First-principles data

SevenNet-l3i5 (machine-learned potential) run on W4MnFeB4 (space group P4/m) (remark: without LO-TO splitting) finished: top optical phonon = 552 cm-1
DFT-LDA run on Cr2SbTe (space group P-6m2) finished: net moment = 1.63 μB/atom
GGA-PBE run on TaNbN2 (space group P-6m2) finished: elastic constant C33 = 786.9 GPa, elastic constant C44 = 224.8 GPa, Poisson's ratio (Hill average) = 0.216, longitudinal speed of sound in a polycrystal = 7.429 km/s, transverse speed of sound in a polycrystal = 4.473 km/s, elastic Debye temperature = 663.3 K
GGA-PBE run on wurtzite CdS, sheared by +6.75% between the [0001] and [1-100] axes finished: mean electron mass = 0.12 m_e; vs experiment: unstrained CdS (P63mc): electron mass 0.2 m_e (0 K)
PET-OMat-S (machine-learned potential) run on HfZr2Ni3 (space group Amm2) (remark: without LO-TO splitting) finished: top optical phonon = 227 cm-1
DFT-LDA run on V2W3C2N3 (space group Pm), +1.5% (001) biaxial strain finished: density of states within about 0.2 eV of the Fermi level = 0.212 states/eV per atom, mean in-plane stress, positive in tension = 13.43 GPa
GGA-PBE run on TeMoO6 (space group Amm2), at 6 GPa finished: lattice constant a = 7.484 Å, lattice constant b = 5.384 Å, lattice constant c = 5.408 Å, density = 4.871 g/cm³, mean distance to the nearest neighbour = 1.836 Å, mean distance from the Te site to its 6 nearest neighbours = 1.902 Å
DFT-LDA run on TiS2 (space group P-3m1) finished: lowest optical phonon at the zone centre (negative if imaginary) = 195.0 cm⁻¹
r²SCAN+D3(BJ)-ATM+SOC run on CaHI, sheet, on the lattice of CaHBr (remark: doubtful) finished: hole mass (harmonic mean over directions) = 0.510 m_e
WC run on Pb3Ti2SnO9 (space group Pm) (remark: doubtful: it includes the strain energy of another functional's geometry) finished: energy of formation = -2.05 eV/atom
GGA-PBEsol run on NaVO2 (space group R-3m) (remark: not the ground state; doubtful) finished: largest spin moment on one atom = 1.782 μB; vs experiment: NaVO2 (C2/m): ordered moment 0.98 μB (powder, for V)
DFT-LDA run on Heusler TiCo2Mn finished: density of states within about 0.2 eV of the Fermi level = 0.553 states/eV per atom, mean Fermi velocity = 2.554 10⁵ m/s, spin polarisation near the Fermi level = 39.18 %, largest spin moment on one atom = 2.902 μB